* Sr2HfSnO6 (space group Fm-3m), on the lattice of Sr2HfGeO6: r2SCAN meta-GGA calculated minimum direct band gap 5.860 eV
* MgZnO2 (space group R-3m), -2.4% biaxial strain in the (0001) plane: PBE+D3(BJ) calculated minimum direct band gap 3.114 eV [measured: MgZnO2 (alloy, P63mc): band gap = 4.5 eV (film)]
* FeMnNi2 intermetallic (space group F-43m): MACE-MPA-0 (machine-learned potential) (remark: not the ground state) ΔHf 0.06 eV per atom
* Sb3AlAs4 (space group Pmm2): DFT-LDA density of states N(E) averaged over approximately EF ± 0.2 eV 0.188 states/eV per atom
* ScCu3Se3 (space group R-3), +3% biaxial strain in the (0001) plane: r2SCAN meta-GGA atomic volume 19.3 A^3/atom
* tantalum nitride (TaN) (space group P6_3mc), using the WN cell parameters: DFT (PBEsol) calculated minimum direct band gap 0.239 eV
* PbSiC2 (space group P3m1): DFT (PBEsol) (remark: doubtful: the gap is so narrow that the bands may be inverted) effective mass of electrons 0.30 m₀
* Ag3SeS2 (space group P4/mmm): DFT (PBE) atomic volume 18.6 A^3/atom
* SnSi3Ge4 (space group P-43m): r2SCAN meta-GGA (remark: without LO-TO splitting) highest phonon wavenumber at q = 0 (without LO–TO splitting) 397 1/cm
* tantalum niobium carbide (TaNb3C4) (space group C2/m): PW91 density of states N(E) averaged over approximately EF ± 0.2 eV 0.366 states/eV per atom
* TaRuRhAl (space group P4mm): DFT (PBEsol) direction-averaged ρλ 10.29 10⁻¹⁶ Ω m², resistivity–mean free path product in the basal plane 10.92 10⁻¹⁶ Ω m², (ρλ)_c 9.219 10⁻¹⁶ Ω m², νH 0.324, polycrystalline longitudinal sound velocity 5.504 km s⁻¹, polycrystalline shear wave velocity 2.811 km s⁻¹
* GaAlCO (space group P3m1): DFT (PBEsol) density of states N(E) averaged over approximately EF ± 0.2 eV 0.083 states/eV per atom, Hill shear modulus 58.27 GPa, modulus of elasticity (Hill average) 151.7 GPa, elastic stiffness coefficient c11 286.3 GPa, elastic stiffness coefficient c12 153.7 GPa, elastic stiffness coefficient c13 95.83 GPa
* InGaMgO4 (space group R3m), +3.6% shear strain between [1-100] and [0001]: DFT (PBE) strain energy Es 3.101 meV atom⁻¹, shearing stress 2.211 GPa
* cobalt zinc vanadium oxide (CoZn3V8O16) (space group P1): PBE+U largest on-site spin moment 2.660 μB
* gallium aluminum nitride (GaAlN2) (space group P3m1), ε_biax = +3% in the (0001) plane, all other strains zero: DFT (PBEsol) static relative permittivity 10.4
* Fe3Al (space group Fm-3m), at 5 GPa: DFT (PBEsol) atomic volume 11.1 A^3/atom
* zirconium hafnium nitride (ZrHfN2) (space group Pmmn): DFT-LDA density of states N(E) averaged over approximately EF ± 0.2 eV 0.269 states/eV per atom
* zinc mercury chloride (ZnHgCl4) (space group P-4m2): PBEsol+D3(BJ) calculated band gap Eg 2.21 eV
* HgZn2SeTe2 (space group P3m1): DFT (PBEsol) bulk elastic modulus 51 GPa
* IrPt intermetallic (space group R-3m): r2SCAN meta-GGA density of states N(E) averaged over approximately EF ± 0.2 eV 1.264 states/eV per atom, average band velocity magnitude at EF 5.009 10⁵ m/s
* niobium vanadium tin germanide (Nb3V3SnGe) (space group Pmm2), uniaxial strain ε = -0.8% along [010]: PET-OMat-S (machine-learned potential) atomic volume 16.5 A^3/atom
* CsBrF6 (space group R-3), uniaxial strain ε = -0.75% along [0001]: PBE0@PBE calculated band gap Eg 6.14 eV
* Fe5CoNi4 intermetallic (space group C2/m): DFT (PBE) unit cell dimension a 7.915 angstrom, b 3.580 angstrom, lattice parameter c 7.976 angstrom, ρ_calc 8.419 g/cc, avg. NN distance rNN 2.500 angstrom, lattice angle β of the conventional cell 90.63 °
* Hf2TaS5Se (space group Cm), (001) biaxial strain, ε = +1.5%: PBE+D3(BJ) longest Ta–X distance (X = first-shell neighbor) 2.590 angstrom, strain perpendicular to the (001) plane -0.550 %